DFT results

[DFT (r2SCAN)] Tl3Fe4F13 (space group I4/mmm): V/N = 13 Å³ per atom
[DFT (r2SCAN)] CrB3P5 (space group P3m1, trigonal): V/N = 13 Å³ per atom
[DFT (r2SCAN)] LuMnZrF9 (space group P3m1, trigonal): maximum magnetic moment on an individual atom = 4.19 μ_B, magnetization = 0.27 T, energy of the lowest non-ferromagnetic order relative to the ferromagnetic state = 0.0 meV per magnetic atom
[DFT (PBE)] RuIr3 (space group Pm-3m, cubic): total magnetic moment per atom = 0.0 μ_B/atom
[r2SCAN+rVV10] ZnCoSe2 (space group I-42d, tetragonal): maximum magnetic moment on an individual atom = 2.28 μ_B, magnetization = 0.00 T, energy of the lowest non-ferromagnetic order relative to the ferromagnetic state = -118 meV per magnetic atom
[r2SCAN+rVV10] ZrMn5Zn3Sn (space group Cm, monoclinic): V/N = 16 Å³ per atom
[r2SCAN's bands with HSE06's correction to the gap (with spin-orbit coupling)] SrCaZn4N4 (space group P-3m1, trigonal), temperature: 300, doping: 20: theoretical band gap with SOC (negative for band overlap) = 1.77 eV
[DFT (PBE)] ilmenite NaBiO3 (space group R-3): theoretical direct band gap = 1.26 eV
[hybrid DFT (HSE06)] Ba2GaO3Cl (space group P4/nmm, tetragonal): theoretical energy gap = 3.5 eV
[r2SCAN+D4] NH4PCl4 (space group P2_1, monoclinic): total magnetic moment per atom = 0.0 μ_B/atom
[r2SCAN+U] CoSiF8 (space group C2/m, monoclinic): V/N = 12 Å³ per atom
[DFT (PBE)] K5Mn6Sb4As2 (space group I4/mmm): V/N = 27 Å³ per atom
[r2SCAN+rVV10] Nd(OH)3 (space group P6_3/m, hexagonal), spin-restricted: theoretical density = 4.92 g/cm3 [experimental value: Nd(OH)3 (hexagonal, P63/m): density 4920 kg/m³]
[r2SCAN+U+rVV10] K2VCl6 (space group I4/mmm): V/N = 25 Å³ per atom
[r2SCAN+rVV10] BeHF (space group Pmna, orthorhombic): total magnetic moment per atom = 0.0 μ_B/atom
[DFT (r2SCAN)] 2H-AuAlO2: V/N = 11 Å³ per atom
[DFT (PBE)] Na5Hf2F13 (space group C2/m, monoclinic): E_form = -3.3 eV/atom
[DFT (r2SCAN)] B4C3 (space group I-43d, cubic): E_form = 0.2 eV/atom
[HSE06+D3] LuBi3O4Se2 (space group Amm2, orthorhombic): V/N = 17 Å³ per atom
[r2SCAN+rVV10] beta-Ag2Te (space group P2_1/c, monoclinic): compression modulus = 38 GPa [experimental value: bulk modulus 66.48 GPa (monoclinic beta-Ag2Te, powder, 300 K, high-pressure XRD)]
[r2SCAN+U] CaCuMn2O6 (space group Cmmm): theoretical density = 4.99 g/cm3, energy relative to competing phases = 40 meV/atom
[r2SCAN+rVV10] K6U2Mo4O21 (space group P-1): V/N = 18 Å³ per atom [experimental value: volume 18.02 Å³/atom (diffraction)]
[r2SCAN+rVV10] CdInCl3 (space group Pm-3m, cubic): E_form = -1.2 eV/atom
[hybrid DFT (HSE06)] KFeF4 (space group Cmcm, orthorhombic): theoretical energy gap = 5.0 eV